Cd3HgSTe3 (P3m1) by SOGGA11 => elastic Debye temperature θD 152.0 K
GeZr3O8 (I-42m, no. 121) by PBEsol => enthalpy of formation -3.1 eV per atom
ordered In0.5Al0.5BN2 (Pm, no. 6) by SevenNet-0 (machine-learned potential) => lowest Γ-point phonon frequency excluding acoustic modes (imaginary reported as negative) 80.96 cm⁻¹
AlB3P2Sb2 (Cmm2, no. 35), under an applied pressure of 3 GPa by PBEsol => mean atomic volume 16 Å³/atom
KRbLaSbSe4 (P2/m, no. 10) by LDA => electron band mass 0.26 m0
CuAlTe2 (R3m) by r2SCAN => mean atomic volume 28 Å³/atom
LiMg2GaS4 (I-42m) by PBEsol+D3 => harmonic average of the effective mass of holes over crystal directions 0.691 m0
Zn5SeTe4 (I-4m2) by PBEsol => elastic Debye temperature θD 232.1 K
SnPbSi2Se6 (P312, no. 149) by r2SCAN (remark: doubtful: it includes the strain energy of another functional's geometry) => enthalpy of formation -0.5 eV per atom
Ca2In3Sn (Cm) by PET-OMAD-S (machine-learned potential) => enthalpy of formation -0.5 eV per atom
CdO (I4/m, no. 87), uniaxial [100] strain of +3.6% by PET-OMAD-S (machine-learned potential) (remark: without LO-TO splitting) => highest phonon wavenumber at q = 0 (without LO–TO splitting) 524 cm⁻¹; vs measured: unstrained CdO (rocksalt, Fm-3m): highest zone-centre phonon 262 cm⁻¹ (infrared measurements)
Zr6BSi2 (P-62m, no. 189) by MACE-MPA-0 (machine-learned potential) => enthalpy of formation -0.6 eV per atom
PbNi2Sn2O7 (I4/mmm) by PBEsol (remark: not the ground state; without LO-TO splitting) => highest phonon wavenumber at q = 0 (without LO–TO splitting) 759 cm⁻¹
Lu2VAsO8 (I-4m2, no. 119) by LDA+U => Voigt–Reuss–Hill shear modulus 63.75 GPa, modulus of elasticity (Hill average) 169.0 GPa, elastic constant C11 292.6 GPa, elastic constant C12 57.21 GPa, elastic constant C13 104.8 GPa, elastic constant C33 356.8 GPa
CdSnO3 (Cmcm), on the lattice of SrSnO3 by HSE06 => calculated min. direct gap 1.839 eV; vs measured: unstrained CdSnO3 (Pnma): optical gap 3.0 eV (at an unstated temperature)
MgSc2In (Pmmm, no. 47) by MS-B86bl => enthalpy of formation -0.3 eV per atom
TaIrRhZn (I-4m2) by PBEsol => elastic Debye temperature θD 345.9 K
Ir4Mg3In5 (P-43m, no. 215) by r2SCAN (remark: without LO-TO splitting) => highest phonon wavenumber at q = 0 (without LO–TO splitting) 252 cm⁻¹
TiTa3C2 (P3m1, no. 156) by mBEEF => enthalpy of formation -0.6 eV per atom
TaPt (Pmma, no. 51) by HSE06 (remark: without LO-TO splitting) => highest phonon wavenumber at q = 0 (without LO–TO splitting) 180 cm⁻¹
Sr2Ca2Pb2P2BiSb (Cm, no. 8) by PET-OMAD-S (machine-learned potential) => enthalpy of formation -0.7 eV per atom
BaMg4Ge3 (P4/mmm) by MS1 => mean atomic volume 24 Å³/atom
ordered AgAlS0.5Se1.5 (C2, no. 5), +3.6% axial strain along [100] at fixed cross-section by PBEsol (remark: doubtful) => relative permittivity εr (electronic contribution, averaged over directions) 7.091, mean long-wavelength refractive index 2.663
N (P63/mmc, no. 194), uniaxial [11-20] strain of +1.5% by HSE06+D3 (remark: doubtful: two programs disagree under rev-vdW-DF2) => c 7.401 Å; vs measured: unstrained N (hexagonal, P63/mmc): a = 4.04, c = 6.63 Å